Compound  Symmetry  System  Functional  Remark  Result  lab value
cubic thorium hexaboride(311) slab  Pm-3m, #221  thickness t = 3.7 Å  SevenNet-0 (machine-learned potential)  -  specific surface energy 1.7 J/m²  -
BiGaS3  -  sheet  RPBE  -  calculated VBM–CBM gap 1.4 eV  -
monoclinic zinc metasilicate(100) slab  C2/m, #12  thickness t = 5.9 Å  AM05  -  E_vac − E_CBM 4.1 eV  -
rhombohedral Co6NiPtSi8  R3, #146  -  GGA-PBE  -  ρ 7.572 g/cc; average nearest-neighbor distance 2.329 Å; a-axis lattice constant 6.348 Å; c-axis lattice parameter 15.68 Å; mean separation ⟨d⟩ between platinum and its 13 closest neighbors 2.627 Å; mean separation ⟨d⟩ between nickel and its 13 closest neighbors 2.553 Å  -
trigonal ordered WS0.5Se1.5  P3m1, #156  point defect Se_S^{0}, periodic cell with 24 atoms  DFT-LDA  -  calculated maximum gap around the Fermi energy 0.772 eV; calculated gap between the highest occupied and lowest unoccupied levels 0.772 eV  -
BaSr  Cmmm  (010) surface, 16.8 Å film  GGA-PBE  doubtful: it includes the strain energy of another functional's geometry  specific surface energy 0.3 J/m²  -
monoclinic HfZrTi2O8  P2, #3  point defect V_O^{0} (site 1 of 4), 24-atom supercell, elemental reference states  MACE-MPA-0+D3(BJ) (machine-learned potential)  -  energy of formation 5.7 eV  -
monoclinic Mn2Cu3(100) slab  C2/m, #12  thickness t = 3.7 Å  GGA-PBE  -  workfunction 3.8 eV  -
Li4BrCl3  Pm-3m  -  GW (G₀W₀@PBE)  -  calculated VBM–CBM gap 8.3 eV  -
cubic palladium(110) slab  Fm-3m, #225  thickness t = 5.5 Å  DFT-LDA  -  workfunction 5.3 eV  work function 5.07 eV ((110) face, from a review of measurements)
C49 hafnium disilicide(001) slab  Cmcm, #63  thickness t = 9.1 Å  GGA-PBE  doubtful: it includes the strain energy of another functional's geometry  specific surface energy 1.6 J/m²  -
ZrMoSi  Fmmm  neutral Mo vacancy, 24-atom cell  GGA-PBE  -  DOS within ~0.4 eV of EF 0.684 states/eV per atom  -
1T-platinum diselenide  P-3m1, #164  ultrathin sheet, 4-layer slab  PBE+D3(BJ)  -  average nearest-neighbor distance 2.522 Å; thickness d from the bottommost to the topmost atom 17.23 Å; average interlayer distance d 4.878 Å  -
rhombohedral Sc2In2GaN5  R3m, #160  point defect V_In^{0} (site 2 of 2), 30-atom supercell, elemental reference states  GGA-PBE  doubtful: it includes the strain energy of another functional's geometry  energy of formation 3.7 eV  -
tetragonal Mg2SnSiN4  I-4, #82  -  PET-OMAD-S (machine-learned potential)  -  stiffness matrix element C44 113.2 GPa; Poisson's ratio (Voigt–Reuss–Hill average) 0.293; isotropic aggregate VP 7.534 km/s; polycrystalline transverse sound velocity 4.076 km/s; Debye temperature ΘD from the average sound velocity 587.5 K  -
trigonal ordered Cd0.5Zn0.5Te  P3m1, #156  point defect In_Cd (site 3 of 3), sublattice concentration 1/9  GGA-PBEsol  -  substitution energy 1.0 eV  -
orthorhombic tantala(010) slab  Cmmm, #65  thickness t = 19.7 Å  HSE06@PBE  -  valence band maximum below the vacuum level 6.8 eV  -
HfTiO4  P21212  neutral O vacancy (next to 2 Hf and 1 Ti), 24-atom cell  GGA-PBE  -  calculated maximum gap around the Fermi energy 2.305 eV; calculated gap between the highest occupied and lowest unoccupied levels 0.271 eV  HfTiO4 (orthorhombic, Pbcn): optical gap 3.42 eV (film, annealed, indirect allowed transition, XPS Hf:Ti 0.38:0.62, optical absorption)
Be3HgS2Se2  R3m  (11-20) surface, 5.5 Å film  GGA-PBE  -  E_vac − E_CBM 4.2 eV  -
orthorhombic TiCr2Si6  C222, #21  -  GGA-PBE  -  a-axis lattice constant 4.586 Å; lattice parameter b 7.857 Å; c-axis lattice parameter 6.353 Å; ρ 4.648 g/cc; average nearest-neighbor distance 2.476 Å; shortest interatomic distance 2.463 Å  -
cubic cesium aluminate  Fd-3m, #227  point defect V_O^{0}, periodic cell with 32 atoms  GGA-PBEsol  -  calculated maximum gap around the Fermi energy 2.785 eV; calculated gap between the highest occupied and lowest unoccupied levels 2.785 eV  -
trigonal SnGeSSe3  P3m1, #156  point defect Ta_Sn, biaxial ε∥ = -1.6% on (0001), doping level 1/4  PBE+D3(BJ)  -  substitution energy -1.3 eV  -
monoclinic ordered Mg0.5Zn0.5O  Cm, #8  point defect Li_i^{0}, 36-atom supercell, elemental reference states  GGA-PBE  -  energy of formation 0.6 eV  -
rutile vanadium dioxide  -  -  GGA-PBE  -  DOS within ~0.2 eV of EF 0.483 states/eV per atom; degree of spin polarisation around EF 91.55 %; largest on-site spin moment 1.030 μB  -
trigonal Ru2RhAl3  P-3m1, #164  -  GGA-PBEsol  doubtful: it includes the strain energy of another functional's geometry  formation energy referenced to the Pm-3m phases of RuAl and RhAl -26.91 meV per atom  -
rhombohedral Li2TaNbO6  R3, #146  -  DFT-LDA  -  formation energy referenced to the R3c phases of LiTaO3 and LiNbO3 1.182 meV per atom  -
tetragonal PdNiGe(001) slab  P4/nmm, #129  thickness t = 18.9 Å  r²SCAN  -  DOS within ~0.2 eV of EF 0.172 states/eV per atom  -
orthorhombic ordered Hf0.5Ti0.5Si2  F222, #22  -  GGA-PBE  -  a-axis lattice constant 4.946 Å; lattice parameter b 8.478 Å; c-axis lattice parameter 8.772 Å  -
monoclinic Al2In2GaP5  Pm, #6  -  HSE03  -  calculated VBM–CBM gap 1.9 eV  -
monoclinic Bi2Sb2Se3Te3(010) slab  Cm, #8  thickness t = 8.4 Å  PBE+D3  -  valence band maximum below the vacuum level 5.1 eV  -
AgAl  P-6m2  (11-20) surface, 7.3 Å film  GGA-PBEsol  -  specific surface energy 1.0 J/m²  -
baddeleyite (zirconium dioxide)  -  (001) surface, thickness t = 5.2 Å  GGA-PBEsol  -  valence band maximum below the vacuum level 7.1 eV  -